When ZrTi2O6 in Immm, #71 is calculated with HSE06, the calculated electronic band gap is 3.0 eV.
When W4Se3Te5 in Pm is calculated with rev-vdW-DF2, the calculated electronic band gap is 0.8 eV.
When Li6CoCl8 in Fm-3m (-0.8% biaxial strain in the (111) plane) is calculated with PBE, the calculated electronic band gap is 0.0 eV.
We ran AM05 on CrCdSSe in R3m, #160 and found that its calculated electronic band gap is 0.0 eV.
When ordered Sn0.25Si0.75O2 in C2, #5 is calculated with HSE06@PBE, the calculated electronic band gap is 5.5 eV.
When Al11PtTa4 in C222, #21 is calculated with LDA, the calculated electronic band gap is 0.0 eV.
When AuCNS in P63mc is calculated with PBEsol0, the calculated electronic band gap is 2.6 eV.
Experimentally, GeO2 (P42/mnm) has a band gap of 4.68 eV (rutile, 10 K, optical absorption). We ran HSE06@PBE on argutite (germanium dioxide) (relaxed from the Pnnm structure) and found that its calculated electronic band gap is 3.2 eV.
When MgZn4S3Se2 in R3m (-2.4% biaxial strain in the (0001) plane, other dimensions held) is calculated with PBEsol, the calculated electronic band gap is 1.7 eV.
When a sheet of CaH4MgO4 is calculated with HSE03, the calculated electronic band gap is 4.6 eV.
We ran PBE on Ga3Pd2La in P6/mmm, #191 (ε_biax = -1.2% in the (10-10) plane) and found that its calculated electronic band gap is 0.0 eV.
Experiment gives Zn2MgO3 (alloy, P63mc) a band gap of 3.99 eV (film, optical transmission). We ran optB86b-vdW on Zn2MgO3 in P3m1, #156 (using the CdZn2O3 cell parameters) and found that its calculated electronic band gap is 1.1 eV.
Experiment gives NbN (Fm-3m) at ambient pressure a band gap of 0 eV (a metal, no gap). We ran r2SCAN on NbN in P63mc (at 9 GPa) and found that its calculated electronic band gap is 0.0 eV.
Experiment gives CdSe0.4Te0.6 (alloy) at ambient pressure a band gap of 1.32 eV (minimum of gap versus composition). We ran HSE06 on Cd5Se2Te3 in I-4m2 (at 2 GPa) and found that its calculated electronic band gap is 1.4 eV.
We ran HSEsol on MoNbS2Se2 in Pm, #6 and found that its calculated electronic band gap is 0.0 eV.
We ran optB88-vdW on WVC2 in Pmm2, #25 (ε_biax = -3% in the (001) plane) and found that its calculated electronic band gap is 0.0 eV.